Calculated properties

With PBE0, we obtain for Sr3Mg8Mn(PO4)8 (space group P-3) a calculated band gap Eg of 6.15 eV.
With DFT (r2SCAN), we obtain for a neutral Ba vacancy in BaPd3Zn2 (space group P6/mmm) (Ba-rich regime) a formation enthalpy of 2.76 eV.
Calculations on Sc3Ge4 (space group Cmcm) with r2SCAN+rVV10 yield a ΔHf of -0.77 eV/atom.
With DFT (r2SCAN), we obtain for the (111) surface of HfNiRh2 (space group P4/mmm) a surface energy per unit area of 2.26 J m⁻².
Calculations on Ba3Ge2B6O16(011) surface (space group P-1) with DFT (r2SCAN) yield an ionization energy of 6.46 eV.
With DFT (r2SCAN), we obtain for Hf6CoAl2 (space group P-62m) a K0 of 124 GPa.
Calculations on the (11-20) surface of NbSn2 (space group P6222) with DFT (r2SCAN) yield a surface energy per unit area of 1.15 J m⁻².
Calculations on Li2ReBr6(001) surface (space group C2/m) with r2SCAN+rVV10 yield an ionization energy of 6.75 eV.
Calculations on Zn2BeSe3 (space group I-4m2) with r2SCAN+rVV10 yield an average volume per atom of 20.6 Å3/atom.
With DFT (r2SCAN), we obtain for Sc5Se4(210) surface (space group I4/m) a surface energy per unit area of 0.63 J m⁻².
With DFT (r2SCAN), we obtain for GeSi7 (space group P-43m) a crystal density of 2.74 g/cc, a decomposition energy ΔEd (compound minus competing phases) of 4 meV/atom and a cohesive energy of 4.57 eV/atom.
With r2SCAN+U, we obtain for the (121) surface of NdFeO3 (space group Pnma) an adsorption energy of atomic hydrogen on a surface anion of -1.07 eV.
Calculations on Sr4CaO5 (space group R-3m) with DFT (r2SCAN) yield a K0 of 97 GPa.
With DFT (r2SCAN), we obtain for SrLa2Rh4Ge3 (space group P-4m2) an average volume per atom of 20.3 Å3/atom.
Calculations on Sr3LaCr2Mo2O12 (space group Pm) with DFT (r2SCAN) yield a crystal density of 6.14 g/cc, a decomposition energy ΔEd (compound minus competing phases) of 19 meV/atom, a cohesive energy of 5.91 eV/atom and a DOS at the Fermi level of 0.26 per eV per atom.
Calculations on NiRh2Te2 (space group Ibam) with DFT (r2SCAN) yield an average volume per atom of 17.4 Å3/atom.
With DD-r2SCANH with spin-orbit coupling, we obtain for Zn3SeS2 (space group Cc) a calculated band gap Eg of 3.43 eV.
Calculations on RbCuZrTe3 (space group P2_1/m) with r2SCAN+rVV10 yield a crystal density of 5.46 g/cc, a decomposition energy ΔEd (compound minus competing phases) of -27 meV/atom and a cohesive energy of 4.00 eV/atom.
With r2SCAN+rVV10, we obtain for MnPdF6 (space group R-3) an average volume per atom of 11.8 Å3/atom.
Calculations on TlSeS2 (space group P1) with hybrid DFT (HSE06) yield a calculated band gap Eg of 1.46 eV.
Calculations on Na4Ge2Se5 (space group P-1) with r2SCAN+rVV10 yield an average volume per atom of 24.6 Å3/atom.
With DFT (r2SCAN), we obtain for pyrochlore Tl2Ru2O7 a modulus of rigidity (G) of 82 GPa and a Young's modulus of 212 GPa.
With DFT (r2SCAN), we obtain for TiVIr2 (space group Cmcm) a calculated band gap Eg of 0.00 eV.
With r2SCAN+rVV10, we obtain for LiSnSbSe3 (space group P21/c) a ΔHf of -0.61 eV/atom.
Experimentally, CaSnO3 (Pnma) has a shear modulus of 88 GPa (powder, ultrasonic interferometry). Calculations on post-perovskite calcium stannate with DFT (r2SCAN) yield a modulus of rigidity (G) of 78 GPa and a Young's modulus of 200 GPa.
Calculations on As2Te2Se (space group R-3m) with optB86b-vdW yield a vacuum level difference across the freestanding monolayer of 0.00 eV.
With DFT (r2SCAN), we obtain for Nd2PtGe3 (space group Pmm2) a modulus of rigidity (G) of 50 GPa and a Young's modulus of 128 GPa.
With r2SCAN+rVV10, we obtain for MoTeS (space group R3m) a crystal density of 6.65 g/cc, a decomposition energy ΔEd (compound minus competing phases) of 56 meV/atom and a cohesive energy of 4.45 eV/atom.
With a search for surface states (r2SCAN+rVV10), we obtain for AgCu3Al4Te8 (space group P1) (remark: may differ on a face or cut of like energy) a calculated surface Eg with a semi-local functional of 1.50 eV.
With DFT (r2SCAN), we obtain for Tl2Cu2Zr3S8 (space group C2/m) a calculated band gap Eg of 1.01 eV.
Calculations on Sc6Pt5Ag(112) surface (space group Immm) with DFT (r2SCAN) yield a surface energy per unit area of 1.37 J m⁻².
With hybrid DFT (HSE06), we obtain for Zn2SnGeP4 (space group I-4) a calculated band gap Eg of 1.90 eV.